Relaxed structures from a DFT study of Ag on Sc's site in Sc2O3 (Ia-3)

They can include metastable forms and reference structures, such as a clean host or a free molecule. Learned potentials proposed many of the starting structures, and made any amorphous part.

A periodic cell (AgO48Sc31, charge -1, atomic moments summing to 0.9 μB), relaxed in r2SCAN with forces of up to 0.13 eV/Å left:
80
Lattice="0 0 -9.8336 0 9.8336 0 9.8336 0 0" pbc="T T T"
Sc 4.909 0.007 -9.824
O 3.679 1.432 -9.137
O 6.302 3.627 -8.912
O 1.381 6.193 -8.912
O 8.415 8.537 -8.905
O 8.895 1.395 -8.561
O 0.923 3.526 -8.554
O 3.978 8.401 -8.558
O 3.612 4.013 -8.45
O 8.53 5.84 -8.452
O 5.847 6.312 -8.546
O 1.205 8.837 -8.504
O 6.226 0.928 -8.444
Sc 4.889 2.433 -7.772
Sc 9.814 7.355 -7.73
Sc 2.094 4.917 -7.382
Sc 6.997 4.916 -7.383
Ag 2.671 9.809 -7.378
Sc 7.734 9.83 -7.384
Sc 9.818 2.471 -7.038
Sc 4.895 7.396 -6.988
O 1.218 0.987 -6.27
O 8.534 3.991 -6.318
O 3.613 5.822 -6.312
O 6.228 8.902 -6.32
O 3.993 1.435 -6.194
O 5.852 3.524 -6.222
O 0.923 6.305 -6.212
O 8.896 8.433 -6.207
O 8.421 1.294 -5.863
O 1.382 3.635 -5.856
O 6.301 6.206 -5.853
O 3.684 8.398 -5.622
Sc 2.46 2.1 -4.934
Sc 7.362 2.812 -4.93
Sc 4.905 4.902 -4.93
Sc 9.829 4.915 -4.923
Sc 2.469 7.001 -4.907
Sc 7.366 7.731 -4.92
Sc 4.913 9.832 -4.943
Sc 9.821 9.827 -4.914
O 6.318 1.297 -3.977
O 3.513 3.619 -3.992
O 8.43 6.203 -3.986
O 1.378 8.541 -3.99
O 0.929 1.388 -3.623
O 8.889 3.521 -3.637
O 3.989 6.272 -3.611
O 5.873 8.439 -3.622
O 3.623 0.944 -3.522
O 6.201 3.978 -3.532
O 1.276 5.845 -3.517
O 8.539 8.893 -3.525
Sc 4.913 2.452 -2.815
Sc 9.829 7.374 -2.822
Sc 7.013 -0.001 -2.466
Sc 2.814 4.913 -2.467
Sc 7.719 4.914 -2.468
Sc 2.104 9.832 -2.467
Sc 9.828 2.455 -2.114
Sc 4.914 7.38 -2.117
O 8.537 0.94 -1.409
O 1.275 3.982 -1.416
O 6.2 5.85 -1.4
O 3.622 8.888 -1.404
O 5.869 1.392 -1.307
O 3.988 3.556 -1.32
O 8.887 6.307 -1.299
O 0.928 8.441 -1.314
O 6.314 8.535 -0.954
O 1.376 1.29 -0.944
O 8.429 3.626 -0.948
O 3.511 6.211 -0.941
Sc 9.818 0.002 -0.022
Sc 7.364 2.102 -0.011
Sc 2.469 2.827 -0.02
Sc 4.903 4.927 -0.001
Sc 9.827 4.913 -0.011
Sc 7.359 7.02 -0.006
Sc 2.452 7.731 -0.007

A periodic cell (AgO48Sc31, charge +1, atomic moments summing to 0.9 μB), relaxed in r2SCAN with forces of up to 0.10 eV/Å left:
80
Lattice="0 0 -9.8336 0 9.8336 0 9.8336 0 0" pbc="T T T"
Sc 7.376 2.114 -9.832
Sc 4.9 4.924 -9.832
Sc 7.367 7.028 -9.828
O 3.576 1.356 -9.026
O 6.3 3.637 -8.894
O 1.373 6.216 -8.887
O 8.477 8.54 -8.89
O 8.895 1.396 -8.549
O 0.919 3.538 -8.546
O 5.813 6.347 -8.54
O 3.943 8.514 -8.467
O 6.221 0.936 -8.439
O 3.614 3.988 -8.442
O 8.516 5.849 -8.425
O 1.301 8.891 -8.423
Sc 4.919 2.461 -7.769
Sc 9.812 7.333 -7.696
Sc 2.098 4.911 -7.369
Sc 7 4.912 -7.37
Ag 2.725 9.827 -7.373
Sc 7.739 9.826 -7.37
Sc 9.811 2.486 -7.045
Sc 4.918 7.361 -6.971
O 1.303 0.929 -6.32
O 3.944 1.302 -6.275
O 8.517 3.971 -6.315
O 3.614 5.835 -6.295
O 6.221 8.883 -6.299
O 5.813 3.476 -6.201
O 0.919 6.285 -6.192
O 8.896 8.422 -6.191
O 8.476 1.278 -5.85
O 1.373 3.604 -5.851
O 6.3 6.186 -5.845
O 3.577 8.462 -5.715
Sc 2.445 2.101 -4.894
Sc 7.368 2.792 -4.914
Sc 4.901 4.896 -4.908
Sc 9.816 4.899 -4.904
Sc 2.433 6.981 -4.887
Sc 7.377 7.706 -4.906
Sc 4.942 9.799 -4.895
Sc 9.817 9.789 -4.887
O 6.313 1.277 -3.977
O 3.51 3.609 -3.984
O 8.433 6.194 -3.967
O 1.382 8.527 -3.954
O 0.938 1.386 -3.645
O 8.88 3.509 -3.63
O 3.973 6.286 -3.611
O 5.861 8.427 -3.616
O 3.631 0.936 -3.535
O 6.197 3.965 -3.525
O 1.269 5.832 -3.507
O 8.543 8.885 -3.513
Sc 4.914 2.456 -2.805
Sc 9.825 7.355 -2.79
Sc 2.806 4.909 -2.453
Sc 7.708 4.909 -2.454
Sc 2.116 9.828 -2.453
Sc 7.024 9.829 -2.453
Sc 9.824 2.464 -2.115
Sc 4.914 7.364 -2.102
O 8.542 0.938 -1.392
O 1.269 3.985 -1.399
O 6.197 5.853 -1.382
O 3.632 8.886 -1.37
O 5.859 1.397 -1.288
O 3.972 3.533 -1.295
O 8.878 6.309 -1.277
O 0.937 8.436 -1.263
O 1.382 1.295 -0.951
O 8.432 3.626 -0.94
O 3.509 6.211 -0.924
O 6.314 8.545 -0.931
Sc 4.944 0.021 -0.01
Sc 9.817 0.031 -0.022
Sc 2.433 2.841 -0.018
Sc 9.816 4.922 -0.003
Sc 2.444 7.719 -0.014

A periodic cell (AgO48Sc31, charge -2), relaxed in r2SCAN:
80
Lattice="0 0 -9.8336 0 9.8336 0 9.8336 0 0" pbc="T T T"
Ag 0.037 0.04 -9.798
Sc 7.376 7.024 -9.813
Sc 2.45 7.712 -9.81
O 3.5 1.287 -8.891
O 6.288 3.623 -8.909
O 1.39 6.159 -8.904
O 8.257 8.439 -8.712
O 0.943 3.502 -8.548
O 5.843 6.286 -8.536
O 4.042 8.443 -8.541
O 6.158 0.93 -8.445
O 8.694 1.586 -8.433
O 3.632 3.985 -8.438
O 8.535 5.792 -8.448
O 1.398 8.7 -8.256
Sc 4.904 2.446 -7.739
Sc 9.802 7.38 -7.718
Sc 7.712 0.027 -7.385
Sc 2.097 4.906 -7.388
Sc 7.015 4.894 -7.387
Sc 2.811 9.809 -7.38
Sc 9.809 2.457 -7.022
Sc 4.939 7.385 -7.021
O 1.286 0.943 -6.334
O 8.531 3.99 -6.289
O 3.63 5.851 -6.32
O 6.209 8.906 -6.293
O 3.984 1.395 -6.203
O 5.848 3.516 -6.206
O 0.924 6.29 -6.213
O 8.9 8.439 -6.164
O 1.396 3.634 -5.851
O 6.315 6.202 -5.852
O 8.443 1.295 -5.793
O 3.546 8.531 -5.847
Sc 2.446 2.096 -4.931
Sc 7.382 2.816 -4.897
Sc 4.914 4.916 -4.919
Sc 9.831 4.917 -4.919
Sc 2.447 7.016 -4.942
Sc 7.386 7.735 -4.909
Sc 4.916 9.832 -4.919
Sc 9.832 9.832 -4.921
O 6.285 1.3 -3.991
O 3.513 3.63 -3.987
O 8.434 6.198 -3.987
O 1.387 8.536 -4.046
O 0.93 1.39 -3.677
O 8.906 3.541 -3.626
O 1.298 5.843 -3.55
O 3.982 6.316 -3.634
O 5.848 8.436 -3.636
O 3.622 0.926 -3.547
O 6.199 3.981 -3.52
O 8.545 8.887 -3.506
Sc 4.891 2.448 -2.819
Sc 0.022 7.376 -2.811
Sc 7.025 0.024 -2.458
Sc 2.815 4.939 -2.452
Sc 7.732 4.924 -2.451
Sc 2.118 9.801 -2.456
Sc 0.026 2.449 -2.123
Sc 4.926 7.386 -2.102
O 8.439 1.123 -1.574
O 1.293 4.04 -1.393
O 6.198 5.848 -1.401
O 1.126 8.256 -1.4
O 3.672 8.901 -1.395
O 5.789 1.389 -1.3
O 3.988 3.547 -1.304
O 8.884 6.327 -1.291
O 1.584 1.401 -1.137
O 8.439 3.671 -0.936
O 3.541 6.209 -0.929
O 6.329 8.546 -0.95
Sc 4.915 -0.001 -0.003
Sc 7.378 2.119 -0.034
Sc 2.457 2.813 -0.025
Sc 4.915 4.917 -0.004
Sc 9.832 4.915 -0.003

A periodic cell (AgO48Sc31, charge -2), relaxed in r2SCAN:
80
Lattice="0 0 -9.8336 0 9.8336 0 9.8336 0 0" pbc="T T T"
Sc 4.907 0.002 -9.833
Sc 7.366 7.024 -9.811
Sc 2.442 7.717 -9.804
O 3.494 1.289 -8.887
O 6.281 3.626 -8.906
O 1.383 6.162 -8.9
O 8.245 8.436 -8.704
O 0.936 3.506 -8.545
O 5.833 6.287 -8.532
O 4.034 8.445 -8.537
O 6.151 0.933 -8.44
O 8.695 1.58 -8.435
O 3.624 3.988 -8.433
O 8.527 5.793 -8.444
O 1.388 8.706 -8.255
Sc 4.896 2.449 -7.736
Sc 9.796 7.384 -7.715
Sc 7.706 0.03 -7.381
Sc 2.088 4.909 -7.385
Sc 7.007 4.897 -7.383
Sc 2.801 9.811 -7.377
Sc 9.801 2.458 -7.022
Sc 4.93 7.387 -7.017
O 1.278 0.946 -6.33
O 8.523 3.992 -6.286
O 3.622 5.853 -6.316
O 6.2 8.908 -6.289
O 3.976 1.399 -6.199
O 5.839 3.519 -6.202
O 0.916 6.293 -6.208
O 8.892 8.442 -6.16
O 8.434 1.298 -5.791
O 1.389 3.636 -5.847
O 6.307 6.205 -5.848
O 3.538 8.534 -5.843
Sc 4.907 0.001 -4.916
Sc 9.824 0.002 -4.917
Sc 2.438 2.099 -4.928
Sc 7.374 2.819 -4.894
Sc 4.907 4.918 -4.915
Sc 9.824 4.918 -4.917
Sc 2.44 7.019 -4.938
Sc 7.377 7.738 -4.906
O 6.276 1.303 -3.989
O 3.505 3.633 -3.984
O 8.426 6.2 -3.984
O 1.379 8.54 -4.042
O 0.922 1.394 -3.673
O 8.899 3.544 -3.623
O 3.975 6.319 -3.63
O 5.839 8.438 -3.633
O 3.614 0.929 -3.543
O 6.192 3.984 -3.516
O 1.291 5.844 -3.546
O 8.537 8.89 -3.503
Sc 4.883 2.451 -2.816
Sc 0.013 7.378 -2.81
Sc 7.013 0.025 -2.456
Sc 2.109 9.806 -2.451
Sc 2.808 4.941 -2.448
Sc 7.725 4.927 -2.447
Sc 0.019 2.453 -2.117
Sc 4.917 7.388 -2.097
O 8.425 1.132 -1.578
O 1.287 4.044 -1.389
O 6.189 5.849 -1.398
O 1.118 8.258 -1.397
O 3.664 8.904 -1.391
O 5.78 1.392 -1.296
O 3.98 3.549 -1.3
O 8.877 6.33 -1.287
O 1.57 1.401 -1.128
O 8.431 3.674 -0.932
O 3.533 6.212 -0.926
O 6.321 8.548 -0.946
Ag 9.823 0.002 0
Sc 7.371 2.12 -0.028
Sc 2.448 2.813 -0.021
Sc 4.906 4.918 0
Sc 9.824 4.918 0.001

A periodic cell (AgO96Sc63, charge -2), relaxed in r2SCAN:
160
Lattice="-9.8336 -9.8336 0 -9.8336 0 -9.8336 0 -9.8336 -9.8336" pbc="T T T"
Ag -19.437 -19.438 -19.438
O -11.383 -11.209 -18.565
O -13.825 -13.368 -18.376
O -16.025 -15.677 -18.268
Sc -12.654 -14.757 -17.213
Sc -11.956 -9.809 -17.226
Sc -14.739 -12.287 -16.861
Sc -9.853 -7.365 -16.846
O -16.032 -13.812 -16.145
O -13.465 -10.767 -16.13
O -8.542 -8.884 -16.148
O -15.678 -18.268 -16.026
O -13.813 -16.145 -16.032
O -10.761 -11.225 -15.994
O -18.268 -16.025 -15.678
O -13.351 -13.458 -15.685
O -11.211 -8.539 -15.619
Sc -17.212 -12.653 -14.758
Sc -9.832 -9.833 -14.758
Sc -7.375 -7.722 -14.757
Sc -12.287 -16.86 -14.739
Sc -14.748 -14.748 -14.749
Sc -12.285 -11.929 -14.749
O -13.368 -18.375 -13.824
O -16.145 -16.032 -13.814
O -11.227 -13.457 -13.812
O -8.433 -11.125 -13.812
O -13.368 -8.543 -13.812
O -10.766 -16.13 -13.466
O -15.685 -13.351 -13.458
O -13.812 -11.227 -13.458
O -8.888 -8.437 -13.461
O -10.775 -6.31 -13.457
O -13.458 -15.686 -13.352
O -18.375 -13.824 -13.368
O -8.544 -13.813 -13.369
O -6.213 -8.896 -13.36
O -11.121 -10.769 -13.338
Sc -14.757 -17.212 -12.654
Sc -9.833 -12.293 -12.651
Sc -16.86 -14.738 -12.288
Sc -11.929 -14.749 -12.285
Sc -12.65 -9.833 -12.294
Sc -7.729 -9.838 -12.299
Sc -2.792 -9.813 -12.287
Sc -11.954 -4.913 -12.294
Sc -9.809 -17.225 -11.956
Sc -4.913 -12.293 -11.954
Sc -14.749 -12.284 -11.929
Sc -9.84 -7.38 -11.947
O -11.209 -18.564 -11.382
O -8.539 -15.618 -11.211
O -13.458 -13.812 -11.228
O -18.565 -11.381 -11.209
O -15.994 -10.761 -11.225
O -6.217 -10.785 -11.241
O -11.126 -8.9 -11.229
O -8.551 -5.867 -11.243
O -10.769 -13.337 -11.121
O -8.901 -11.229 -11.126
O -4.044 -8.457 -11.137
O -13.811 -8.432 -11.125
O -5.862 -6.308 -11.132
O -10.789 -3.527 -11.126
O -11.225 -15.994 -10.762
O -16.13 -13.465 -10.767
O -6.31 -13.456 -10.775
O -13.338 -11.121 -10.77
O -3.527 -11.126 -10.789
O -8.447 -8.552 -10.777
O -11.24 -6.217 -10.786
Sc -7.365 -16.845 -9.853
Sc -2.458 -7.72 -9.876
Sc -9.833 -14.757 -9.832
Sc -12.293 -12.651 -9.833
Sc -17.226 -11.956 -9.81
Sc -7.38 -11.946 -9.84
Sc -14.758 -9.832 -9.834
Sc -9.838 -9.838 -9.838
Sc -4.921 -9.843 -9.847
Sc -12.298 -7.729 -9.838
Sc -7.384 -7.026 -9.843
Sc -9.847 -4.921 -9.843
Sc -4.922 -4.921 -9.837
Sc -12.287 -2.793 -9.814
O -8.437 -13.46 -8.888
O -11.23 -11.125 -8.901
O -6.34 -8.555 -8.909
O -16.148 -8.541 -8.884
O -13.36 -6.213 -8.897
O -3.552 -6.208 -8.914
O -8.453 -3.69 -8.922
O -5.867 -11.243 -8.552
O -10.777 -8.448 -8.553
O -8.909 -6.34 -8.556
O -8.884 -16.148 -8.542
O -13.813 -13.368 -8.544
O -15.618 -11.21 -8.54
O -3.69 -8.922 -8.453
O -11.137 -4.044 -8.457
O -11.126 -13.811 -8.433
O -8.553 -10.777 -8.449
O -13.461 -8.888 -8.437
O -1.164 -8.225 -8.416
O -6.22 -5.862 -8.449
O -8.415 -1.166 -8.224
Sc -9.838 -12.298 -7.729
Sc -14.757 -7.375 -7.723
Sc -4.926 -7.392 -7.75
Sc -9.876 -2.459 -7.72
Sc -7.722 -14.757 -7.375
Sc -16.846 -9.853 -7.366
Sc -11.947 -9.839 -7.381
Sc -7.026 -9.842 -7.385
Sc -7.749 -4.925 -7.392
Sc -2.815 -4.941 -7.389
Sc -9.843 -7.384 -7.027
Sc -4.911 -2.459 -7.022
O -13.456 -10.775 -6.311
O -8.555 -8.909 -6.341
O -11.131 -5.862 -6.309
O -1.298 -5.836 -6.29
O -6.216 -3.986 -6.327
O -8.897 -13.359 -6.213
O -10.785 -11.24 -6.218
O -5.862 -8.448 -6.221
O -3.987 -6.326 -6.217
O -8.914 -3.552 -6.209
O -6.309 -11.131 -5.863
O -11.243 -8.551 -5.867
O -8.448 -6.221 -5.863
O -3.527 -3.643 -5.862
O -6.29 -1.298 -5.837
Sc -12.293 -11.953 -4.913
Sc -9.843 -9.847 -4.922
Sc -4.921 -9.837 -4.923
Sc -7.392 -7.749 -4.926
Sc -2.459 -7.021 -4.911
Sc -9.837 -4.922 -4.921
Sc -4.926 -4.926 -4.926
Sc -0.003 -4.913 -4.912
Sc -7.389 -2.815 -4.941
Sc -4.912 -0.003 -4.913
O -8.457 -11.137 -4.044
O -6.327 -6.216 -3.987
O -1.402 -3.641 -3.982
O -8.922 -8.453 -3.69
O -6.209 -8.913 -3.553
O -5.862 -3.527 -3.644
O -3.982 -1.402 -3.642
O -11.125 -10.788 -3.528
O -3.644 -5.863 -3.528
Sc -9.813 -12.286 -2.793
Sc -4.941 -7.389 -2.815
Sc -7.72 -9.876 -2.459
Sc -7.021 -4.91 -2.46
O -3.642 -3.982 -1.403
O -5.836 -6.289 -1.298
O -8.223 -8.414 -1.165
Sc -4.913 -4.911 -0.003

A periodic cell (AgO96Sc63, atomic moments summing to 1.8 μB), relaxed in r2SCAN with forces of up to 0.11 eV/Å left:
160
Lattice="-9.8336 -9.8336 0 -9.8336 0 -9.8336 0 -9.8336 -9.8336" pbc="T T T"
O -11.271 -11.144 -18.677
O -13.815 -13.358 -18.38
O -16.036 -15.688 -18.271
Sc -12.645 -14.751 -17.21
Sc -11.945 -9.824 -17.196
Sc -14.749 -12.289 -16.856
Sc -9.825 -7.369 -16.853
O -16.038 -13.81 -16.142
O -13.462 -10.77 -16.139
O -8.542 -8.89 -16.14
O -15.686 -18.269 -16.035
O -13.81 -16.143 -16.037
O -10.772 -11.227 -16.027
O -18.269 -16.037 -15.686
O -13.356 -13.461 -15.69
O -11.218 -8.54 -15.679
Sc -17.21 -12.645 -14.751
Sc -12.289 -16.856 -14.748
Sc -14.748 -14.748 -14.748
Sc -12.291 -11.94 -14.748
Sc -9.833 -9.838 -14.747
Sc -7.371 -7.723 -14.743
O -13.357 -18.381 -13.815
O -16.141 -16.037 -13.809
O -11.226 -13.46 -13.811
O -8.438 -11.124 -13.81
O -13.356 -8.544 -13.813
O -10.769 -16.139 -13.461
O -15.689 -13.356 -13.46
O -13.812 -11.227 -13.461
O -8.893 -8.443 -13.462
O -10.77 -6.309 -13.461
O -13.46 -15.689 -13.356
O -18.38 -13.815 -13.357
O -8.544 -13.813 -13.357
O -11.121 -10.772 -13.351
O -6.205 -8.897 -13.357
Sc -14.749 -17.211 -12.644
Sc -9.832 -12.292 -12.643
Sc -16.855 -14.749 -12.289
Sc -11.939 -14.746 -12.29
Sc -12.643 -9.833 -12.293
Sc -7.725 -9.836 -12.29
Sc -2.814 -9.843 -12.298
Sc -11.943 -4.922 -12.293
Sc -9.823 -17.197 -11.945
Sc -14.746 -12.292 -11.939
Sc -4.923 -12.295 -11.944
Sc -9.833 -7.377 -11.941
O -11.144 -18.677 -11.271
O -8.54 -15.678 -11.219
O -13.46 -13.811 -11.225
O -16.029 -10.774 -11.227
O -6.204 -10.774 -11.225
O -11.122 -8.895 -11.227
O -8.544 -5.857 -11.229
O -10.771 -13.35 -11.12
O -18.676 -11.271 -11.145
O -8.895 -11.227 -11.121
O -13.809 -8.44 -11.123
O -3.987 -8.45 -11.127
O -5.853 -6.31 -11.123
O -10.775 -3.526 -11.124
O -11.227 -16.027 -10.773
O -16.14 -13.461 -10.769
O -6.31 -13.461 -10.769
O -13.351 -11.122 -10.772
O -3.526 -11.126 -10.776
O -8.44 -8.546 -10.773
O -11.225 -6.205 -10.774
Sc -7.37 -16.854 -9.828
Sc -9.837 -14.747 -9.833
Sc -12.292 -12.643 -9.831
Sc -17.197 -11.946 -9.821
Sc -7.377 -11.941 -9.832
Sc -14.748 -9.834 -9.838
Sc -9.833 -9.834 -9.834
Sc -4.919 -9.834 -9.829
Sc -12.29 -7.726 -9.835
Sc -2.47 -7.722 -9.846
Sc -7.375 -7.024 -9.836
Sc -9.829 -4.921 -9.833
Sc -4.917 -4.917 -9.833
Sc -12.297 -2.814 -9.84
O -8.442 -13.463 -8.893
O -11.227 -11.121 -8.893
O -16.141 -8.541 -8.891
O -6.316 -8.546 -8.895
O -13.357 -6.207 -8.898
O -3.527 -6.206 -8.898
O -8.44 -3.64 -8.894
O -8.892 -16.142 -8.543
O -13.814 -13.357 -8.543
O -15.679 -11.217 -8.54
O -5.858 -11.228 -8.544
O -10.772 -8.441 -8.545
O -0.99 -8.397 -8.522
O -8.896 -6.317 -8.546
O -11.123 -13.81 -8.438
O -8.545 -10.773 -8.44
O -13.463 -8.893 -8.442
O -3.638 -8.894 -8.44
O -6.207 -5.856 -8.442
O -11.126 -3.99 -8.448
O -8.522 -0.99 -8.396
Sc -9.834 -12.291 -7.725
Sc -14.744 -7.372 -7.723
Sc -4.921 -7.376 -7.727
Sc -9.844 -2.471 -7.722
Sc -7.724 -14.746 -7.373
Sc -16.853 -9.824 -7.368
Sc -11.942 -9.832 -7.377
Sc -7.024 -9.834 -7.374
Sc -7.728 -4.922 -7.377
Sc -2.812 -4.919 -7.378
Sc -9.835 -7.375 -7.024
Sc -4.918 -2.457 -7.022
O -13.462 -10.77 -6.31
O -8.546 -8.895 -6.315
O -11.123 -5.854 -6.311
O -1.287 -5.852 -6.309
O -6.207 -3.979 -6.311
O -8.897 -13.358 -6.206
O -10.774 -11.225 -6.205
O -5.855 -8.441 -6.206
O -3.978 -6.312 -6.206
O -8.898 -3.528 -6.206
O -6.311 -11.123 -5.854
O -11.229 -8.544 -5.857
O -8.441 -6.207 -5.856
O -3.525 -3.631 -5.858
O -6.31 -1.286 -5.852
Sc -12.296 -11.944 -4.924
Sc -9.833 -9.829 -4.92
Sc -4.916 -9.834 -4.917
Sc -7.376 -7.728 -4.919
Sc -2.457 -7.022 -4.916
Sc -9.833 -4.917 -4.917
Sc -4.919 -4.92 -4.919
Sc 0 -4.917 -4.917
Sc -7.378 -2.812 -4.919
Sc -4.917 0 -4.917
O -8.449 -11.128 -3.988
O -6.311 -6.207 -3.977
O -1.398 -3.631 -3.981
O -8.895 -8.44 -3.639
O -5.857 -3.525 -3.63
O -3.981 -1.399 -3.631
O -11.125 -10.777 -3.527
O -6.205 -8.898 -3.528
O -3.629 -5.857 -3.525
Sc -9.842 -12.299 -2.814
Sc -4.918 -7.378 -2.811
Sc -7.722 -9.843 -2.471
Sc -7.022 -4.916 -2.457
O -3.631 -3.98 -1.397
O -5.852 -6.309 -1.287
O -8.397 -8.524 -0.991
Sc -4.916 -4.917 0
Ag 0 -0.001 0

A periodic cell (AgO96Sc63, charge +2), relaxed in r2SCAN:
160
Lattice="-9.8336 -9.8336 0 -9.8336 0 -9.8336 0 -9.8336 -9.8336" pbc="T T T"
O -11.156 -11.091 -18.78
O -13.808 -13.348 -18.389
O -16.045 -15.687 -18.271
Sc -12.646 -14.745 -17.207
Sc -11.956 -9.842 -17.168
Sc -14.763 -12.297 -16.859
Sc -9.791 -7.355 -16.838
O -16.046 -13.812 -16.144
O -10.784 -11.235 -16.064
O -13.466 -10.777 -16.148
O -8.54 -8.903 -16.146
O -15.687 -18.271 -16.044
O -13.813 -16.144 -16.045
O -18.272 -16.044 -15.687
O -13.364 -13.464 -15.694
O -11.229 -8.542 -15.733
Sc -12.298 -16.858 -14.762
Sc -14.753 -14.752 -14.753
Sc -17.208 -12.646 -14.746
Sc -12.3 -11.952 -14.745
Sc -9.831 -9.843 -14.744
Sc -7.37 -7.73 -14.732
O -13.348 -18.388 -13.807
O -16.145 -16.045 -13.812
O -11.23 -13.465 -13.813
O -8.445 -11.125 -13.815
O -13.35 -8.546 -13.82
O -10.777 -16.148 -13.466
O -15.694 -13.364 -13.464
O -13.814 -11.23 -13.466
O -8.9 -8.446 -13.468
O -10.77 -6.312 -13.466
O -13.464 -15.694 -13.364
O -11.122 -10.773 -13.369
O -6.202 -8.897 -13.356
O -18.389 -13.808 -13.347
O -8.547 -13.82 -13.349
Sc -14.746 -17.207 -12.646
Sc -9.834 -12.295 -12.64
Sc -16.859 -14.762 -12.298
Sc -11.953 -14.744 -12.299
Sc -2.83 -9.876 -12.313
Sc -12.64 -9.834 -12.295
Sc -7.728 -9.837 -12.287
Sc -11.938 -4.935 -12.298
Sc -9.843 -17.168 -11.956
Sc -14.745 -12.299 -11.953
Sc -4.935 -12.298 -11.937
Sc -9.831 -7.38 -11.94
O -11.093 -18.779 -11.155
O -8.543 -15.734 -11.229
O -13.466 -13.813 -11.23
O -16.064 -10.783 -11.235
O -6.199 -10.767 -11.221
O -11.123 -8.894 -11.229
O -8.543 -5.853 -11.223
O -10.773 -13.368 -11.122
O -18.78 -11.157 -11.092
O -8.894 -11.229 -11.123
O -13.815 -8.445 -11.124
O -3.934 -8.438 -11.125
O -5.847 -6.317 -11.121
O -10.764 -3.521 -11.128
O -11.236 -16.063 -10.784
O -16.148 -13.466 -10.777
O -6.313 -13.466 -10.769
O -13.369 -11.122 -10.773
O -3.521 -11.128 -10.764
O -8.438 -8.545 -10.773
O -11.221 -6.199 -10.767
Sc -12.313 -2.83 -9.876
Sc -7.356 -16.838 -9.791
Sc -9.844 -14.744 -9.831
Sc -12.296 -12.64 -9.833
Sc -17.168 -11.956 -9.842
Sc -7.381 -11.94 -9.831
Sc -14.744 -9.831 -9.843
Sc -9.834 -9.834 -9.834
Sc -4.924 -9.837 -9.824
Sc -12.287 -7.727 -9.836
Sc -2.5 -7.711 -9.825
Sc -7.373 -7.027 -9.834
Sc -9.824 -4.923 -9.837
Sc -4.917 -4.917 -9.834
O -8.447 -13.468 -8.9
O -11.23 -11.122 -8.894
O -16.147 -8.539 -8.903
O -6.299 -8.545 -8.894
O -13.356 -6.202 -8.898
O -3.52 -6.201 -8.89
O -8.432 -3.604 -8.883
O -0.889 -8.511 -8.575
O -8.904 -16.146 -8.54
O -13.821 -13.35 -8.546
O -15.734 -11.229 -8.542
O -5.854 -11.222 -8.543
O -10.774 -8.438 -8.545
O -8.895 -6.299 -8.546
O -8.575 -0.889 -8.512
O -11.125 -13.814 -8.445
O -8.546 -10.774 -8.438
O -13.469 -8.9 -8.446
O -3.605 -8.884 -8.432
O -6.202 -5.854 -8.438
O -11.125 -3.933 -8.439
Sc -9.837 -12.287 -7.727
Sc -14.733 -7.369 -7.73
Sc -4.924 -7.368 -7.715
Sc -9.825 -2.499 -7.711
Sc -7.73 -14.732 -7.37
Sc -16.839 -9.79 -7.355
Sc -11.941 -9.831 -7.38
Sc -7.028 -9.834 -7.372
Sc -7.715 -4.923 -7.368
Sc -2.81 -4.905 -7.369
Sc -9.834 -7.372 -7.027
Sc -4.923 -2.46 -7.021
O -13.466 -10.77 -6.312
O -8.546 -8.894 -6.298
O -1.279 -5.86 -6.32
O -11.121 -5.847 -6.318
O -6.204 -3.973 -6.303
O -8.898 -13.355 -6.202
O -10.768 -11.221 -6.199
O -5.854 -8.437 -6.202
O -3.974 -6.304 -6.204
O -8.891 -3.52 -6.201
O -11.223 -8.543 -5.853
O -8.438 -6.202 -5.854
O -3.524 -3.622 -5.855
O -6.32 -1.279 -5.86
O -6.318 -11.121 -5.848
Sc -12.299 -11.938 -4.935
Sc -9.837 -9.824 -4.923
Sc -4.917 -9.834 -4.917
Sc -7.369 -7.715 -4.922
Sc -2.461 -7.022 -4.921
Sc -9.834 -4.917 -4.917
Sc -4.915 -4.915 -4.915
Sc -0.001 -4.917 -4.917
Sc -7.37 -2.809 -4.905
Sc -4.917 0 -4.917
O -6.304 -6.204 -3.974
O -1.397 -3.623 -3.981
O -8.439 -11.125 -3.934
O -8.884 -8.432 -3.604
O -5.855 -3.523 -3.622
O -3.981 -1.396 -3.623
O -11.129 -10.764 -3.521
O -6.202 -8.89 -3.519
O -3.623 -5.856 -3.524
Sc -9.877 -12.313 -2.83
Sc -4.905 -7.37 -2.809
Sc -7.712 -9.825 -2.499
Sc -7.022 -4.922 -2.46
O -3.623 -3.98 -1.396
O -5.861 -6.319 -1.278
O -8.512 -8.576 -0.888
Sc -4.917 -4.917 0
Ag 0 0.001 0.001
